First-principles data

According to HSE06@PBE, AlGa2As3 [I-4m2, no. 119] has a theoretical energy band gap of 1.63 eV.
According to DFT-PBEsol, Pd4Ni3Ga [I4/mmm] has a theoretical energy band gap of 0.00 eV.
According to rev-vdW-DF2, B2ClBr5 [Pm, no. 6] (pressurized to 2 GPa) has a V/N of 25.3 A^3/atom.
At the DFT-r2SCAN level, RuZr4Si4 [C2/m, no. 12] (+3.6% [010]/[001] shear strain) shows a mean nearest-neighbour (NN) spacing of 2.532 Å, a d_min(Ru–first shell) of 2.359 Å and a largest Ru–ligand distance in the first coordination shell of 2.419 Å.
At the WC level, NaCl-type BiLu shows a theoretical energy band gap of 0.00 eV. In experiments on it, the band gap is 0 eV (metallic, no gap).
According to DFT-PBEsol, NaBaAgGeS4 [I-4] (on the lattice of NaBaAgSnS4) has a mean nearest-neighbour (NN) spacing of 2.484 Å and a ⟨d_NN⟩ (Ge site, 4-fold coordination) of 2.241 Å.
According to DFT-r2SCAN, Pr2SeH4 [R-3m, no. 166] has a density of states within about 0.2 eV of the Fermi energy of 1.576 states/eV per atom, a spin polarization near the Fermi level of 99.99 % and a largest atomic spin magnetic moment of 1.851 Bohr magnetons.
At the GW (G0W0@PBE) level, B1 NaCl (ε_biax = +2.25% in the (110) plane, all other strains zero) shows a theoretical lowest direct band-gap energy E_dir of 7.821 eV. Measurements on unstrained NaCl (Fm-3m) find a band gap of 9.0 eV.
At the WC level, PbCu2S2Te [Imm2, no. 44] shows a density of states within about 0.2 eV of the Fermi energy of 0.733 states/eV per atom.
According to PET-MAD-S 1.6 (machine-learned potential), AlGa2B2P5 [R3m, no. 160] has a V/N of 16.7 A^3/atom.
According to DFT-PBEsol, AgCu2Bi4 [R-3m] (at 1.5 GPa) has a V/N of 23.4 A^3/atom.
At the PET-OMat-S (machine-learned potential) level, HgZrSc4 [P4/mmm, no. 123] shows a V/N of 23.5 A^3/atom.
At the PBEsol+DMFT level, V2Sn2SSe7 [P3m1, no. 156] (at the lattice parameters of Ti2V2SSe7) shows a theoretical energy band gap of 0.00 eV.
According to MACE-MPA-0 (machine-learned potential), RhV7 [I4/mmm, no. 139] has a V/N of 13.4 A^3/atom.
According to LDA (VWN), Zn5Ag [Cmmm, no. 65] ((001)-plane biaxial strain: +2.4%) has a density of states within about 0.2 eV of the Fermi energy of 0.290 states/eV per atom.
According to WC, NiPtCo2N [P4/mmm, no. 123] (pressurized to 10 GPa) has a net magnetic moment μ of 0.76 μ_B/atom.
According to PET-OMat-S (machine-learned potential), Li2SnGeS4 [Cm] has a bulk modulus K of 28 GPa.
According to rev-vdW-DF2, CO2-III (+2.4% uniaxial strain parallel to [100]) has a harmonic mean of the directional hole effective masses of 2.992 m_0, an energy relative to the unstrained structure of 0.204 meV atom⁻¹ and a uniaxial stress (tension positive) of 0.319 GPa.
According to r2SCAN+D3(BJ), Zr2HfS2Te4 [Cm, no. 8] ((001)-plane biaxial strain: -2.4%) has an a-axis length of 19.62 Å, a lattice parameter b of 3.785 Å, a length of lattice vector c of 6.674 Å, a mass density of 6.271 g/cm^3, a mean nearest-neighbour (NN) spacing of 2.677 Å and a d_min(Zr–first shell) of 2.528 Å.
According to DFT-HSE06, Ga4Al3N4As3 [Imm2, no. 44] has a theoretical energy band gap of 0.00 eV.
At the DFT-PBEsol level, PtCo4Si5 [P4/m, no. 83] shows an E_f of -0.45 eV per atom.
At the DFT-PBEsol level, NiPt2Si [Fmmm, no. 69] (at the lattice parameters of Pt2NiGe) (remark: doubtful: the average over energy may be far from the value at the Fermi level itself, and can even change the other way) shows a density of states within about 0.4 eV of the Fermi energy of 0.542 states/eV per atom.
At the DFT-PBEsol level, AlPt2Pd2 [I4/mmm, no. 139] (+3% uniaxial strain parallel to [100]) shows a V/N of 14.5 A^3/atom.
At the HSE06+D3 level, Sn2MgO3 [C2/m, no. 12] ((001)-plane biaxial strain: -1%) shows a largest Mg–ligand distance in the first coordination shell of 2.004 Å and an out-of-plane strain normal to (001) of 0.122 %.
At the LDA (VWN) level, PtTi4Al5 [P4/m] shows a theoretical energy band gap of 0.00 eV.
According to DFT-r2SCAN, Bi2Cu2AuNi3 [Amm2, no. 38] has an E_f of 0.22 eV per atom.
At the DFT-HSE06 level, BiSc3SeO5 [P2_1/m, no. 11] shows a theoretical lowest direct band-gap energy E_dir of 3.036 eV.
According to HSE12s, Ti8Re [I4/mmm] has a V/N of 16.8 A^3/atom.
According to DFT-r2SCAN, Pt2Fe5 [C2/m, no. 12] (at the lattice parameters of Fe5Co2) has a density of states within about 0.2 eV of the Fermi energy of 0.574 states/eV per atom, a spin polarization near the Fermi level of -50.93 % and a largest atomic spin magnetic moment of 2.840 Bohr magnetons.
At the DFT-PBEsol level, SnIrMn2Sc3Ge2 [Amm2, no. 38] (+3% uniaxial strain parallel to [010]) shows a largest Ir–ligand distance in the first coordination shell of 2.818 Å and a mean transverse strain ε_trans of -0.738 %.
According to DFT-PBEsol, Be3Mg4S6Se [R3m, no. 160] has a V/N of 19.2 A^3/atom.
At the DFT-r2SCAN level, TiMnCo4Si2 [P4/nmm] shows a theoretical energy band gap of 0.00 eV.